Simulation summary

According to r2SCAN+U, Ag2PuF6 in Immm has a volume of 15.0 Å³/atom.

According to r2SCAN, the La-Rh-Ga compound La3RhGa in C2/m has a volume of 28.3 Å³/atom.

At the r2SCAN level, the Co-Ni-Pd compound Co2Ni8Pd in C2/m shows a volume of 11.0 Å³/atom.

At the r2SCAN level, the potassium cadmium rhodium oxide K3Cd2RhO6 in C2/m shows a volume of 14.3 Å³/atom.

According to r2SCAN, Ti4CBi2 in Pbam has a volume of 18.5 Å³/atom.

At the r2SCAN+rVV10 level, C14H18Br2HgN2 in P-1 shows a volume of 10.8 Å³/atom.

At the r2SCAN+U level, the yttrium indium molybdenum oxide YInMo2O8 in P-3m1 shows a volume of 19.2 Å³/atom.

According to r2SCAN, the Ni-Sn compound NiSn4 in Ccce has a volume of 22.8 Å³/atom.

At the r2SCAN level, the La-Fe-Ga compound La3Fe3Ga in Cmcm shows a volume of 23.0 Å³/atom.

According to r2SCAN, the Co-Sn compound Co2Sn in Pnma has a volume of 13.8 Å³/atom. Measurements on Co2Sn (P63/mmc) find a volume of 12.62 Å³/atom (diffraction).

According to r2SCAN, the Ca-La-Co compound CaLa12Co6 in Im-3 has a volume of 29.2 Å³/atom.

According to r2SCAN, Cu3GeSe2S2 in C2 has a volume of 19.4 Å³/atom.

At the r2SCAN level, Cs2Pt(CO3)2 in C2/m shows a volume of 17.8 Å³/atom.

According to r2SCAN, CmSeCl in Pnma has a volume of 23.6 Å³/atom.

At the r2SCAN+U level, the sodium aluminum vanadium fluoride NaAlVF6 in P-31c shows a volume of 12.2 Å³/atom.

According to r2SCAN, the La-Au-Zn compound LaAu7Zn5 in Imm2 has a volume of 17.5 Å³/atom.